Simulation summary

crystal; space group; system; expt.; theory; result
SbAsO4; I4_1; -; -; r2SCAN; "volumetric mass density 5.57 g cm⁻³; cohesive energy 4.09 eV atom⁻¹"
Al2WO6; P312; -; -; an independent-particle absorption spectrum (r²SCAN+rVV10, shifted to G0W0's gap); "reciprocal dispersive power 26.4; variation of the optical absorption onset with polarisation 0.19 eV; theoretical maximum solar cell efficiency for a film 500 nm thick 0.0 %; abs. coeff. (230 nm) 64.48 per μm; birefringence at 230 nm 0.403; index of refraction n for 230 nm light 2.84"
alumina (Al2O3); P-3m1; -; -; r²SCAN+rVV10; net spin moment 0.00 Bohr magnetons per atom
KNaB10C2; I4mm; gap: G0W0, wavelength: 1550, thickness: 500; -; an independent-particle absorption spectrum (r²SCAN, shifted to G0W0's gap); "theoretical optical absorption edge minus bandgap 1.82 eV; index of refraction n for 1550 nm light 2.36; birefringence at 1550 nm 0.065"
NaTbW2O8; P1; -; -; r2SCAN; mean atomic volume 12.7 Å³ per atom
CrTeCl; P3m1; -; -; r²SCAN+rVV10; E_f -0.94 eV atom⁻¹
CuInSi4As4; P2/c; -; -; HSE06; net spin moment 0.00 Bohr magnetons per atom
Cd2ScAsO6; R-3; -; -; HSE06; net spin moment 0.00 Bohr magnetons per atom
pyrite-type osmium disulfide; -; -; optical gap = 2.0 eV (pyrite, polycrystal); r2SCAN; theoretical bandgap 0.15 eV
Li2ZnZrO4; Imm2; -; -; r2SCAN; E_f -2.58 eV atom⁻¹
MoTeO5; Ima2; -; -; r²SCAN+rVV10; net spin moment 0.00 Bohr magnetons per atom
Cs3GaWO6; P1; -; -; r2SCAN; mean atomic volume 24.3 Å³ per atom
BaMg2Cd2; P4/nmm; -; -; r2SCAN; mean atomic volume 29.6 Å³ per atom
ScNb2Ru3; P-3m1; -; -; PBEsol with the coupling to phonons; electronic specific heat coefficient γ 12.85 mJ/(mol K²)
Pb3Ti2O7; Imm2; -; -; r2SCAN; mean atomic volume 14.6 Å³ per atom
Cd2PI; P-4m2; -; -; r²SCAN+rVV10; "modulus of elasticity in shear 12.3 GPa; Young's modulus of elasticity 33.6 GPa"
CaY2C6; I4/mmm; wavelength: 532, thickness: 10; -; PBEsol; "CIELAB b* 79; chroma C* 79; flat-surface absorptance averaged over the solar spectrum 31 %; visible light transmission (VLT) at 10 nm film thickness 87 %; hyperbolic window width ΔE 0.08 eV; reflectivity difference ΔR between polarisations at λ = 532 nm 19 points"
Lu2Cu2SeS3; P3m1; -; -; r2SCAN; "hole density-of-states effective mass 1.053 m₀; vertical energy spacing from the valence band edge to the next band below 0.00 eV"
CaHfN2; P4/nmm; -; -; r2SCAN; electron band mass 0.39 m₀
LiAgF4; C2/c; -; -; HSE06; "electronic contribution to the dielectric constant 2.49; frequency of the lowest Γ-point optical mode 80 cm⁻¹; max. Gamma-point phonon frequency (incl. LO/TO splitting) 655 cm⁻¹"
ThIrC; P42/mmc; -; -; PBE; "volumetric mass density 13.16 g cm⁻³; energy relative to competing phases 128 meV atom⁻¹; cohesive energy 7.70 eV atom⁻¹; density of states at the Fermi energy 0.38 per eV per atom"
CoNiSb2; P-3m1; -; -; r2SCAN; mean atomic volume 16.8 Å³ per atom
lithium hexachloroniobate (LiNbCl6); R-3; temperature: 900, bands: hse06, carriers: holes, doping: 19; -; AMSET (r²SCAN's bands fitted to HSE06's, with spin-orbit coupling); "polar optical phonon (POP) fraction of intrinsic hole scattering at 900 K 96 %; hole POP scattering rate at 900 K (undoped crystal) 1341.6 per ps; Seebeck coefficient calculated with AMSET at 900 K and a hole concentration of 10¹⁹ cm⁻³ 619 uV/K"
Lu3CuSiS7; P63; -; -; r2SCAN; "piezoelectric d coefficient for hydrostatic loading 15.1 pC/N; lowest principal piezoelectric d coefficient (E ∥ polar axis) -16.8 pC/N; max. piezoelectric shear coefficient d_shear 52.2 pC/N; highest piezoelectric coupling k² for thickness-shear vibration 23.5 %"
MAX-phase Ti2GaC; -; -; -; r2SCAN; room-temperature resistivity 14.7 μΩ cm
ferroelectric RDP (rubidium dihydrogen phosphate); -; -; volume = 13.04 Å³/atom (diffraction); r2SCAN; mean atomic volume 13.3 Å³ per atom
NaHg; Fd-3m; -; -; PBE; theoretical bandgap 0.00 eV
LaCuZnP2; P3m1; -; -; r2SCAN; ε(0) 25.9
zirconium dibromide (ZrBr2); P-3m1; wavelength: 633, thickness: 10; -; PBE, from the optical spectrum; intraband plasma frequency 2.95 eV
hcp aluminum; P6_3/mmc; -; Al (Fm-3m): volume = 16.60 Å³/atom (diffraction); r2SCAN; mean atomic volume 16.1 Å³ per atom
bromine pentafluoride (BrF5); I4; -; BrF5 (solid): density = 3.09 g/cm³; r2SCAN; "volumetric mass density 3.21 g cm⁻³; cohesive energy 1.94 eV atom⁻¹"
LuTh2Al6; P6/mmm; -; -; PBE; net spin moment 0.00 Bohr magnetons per atom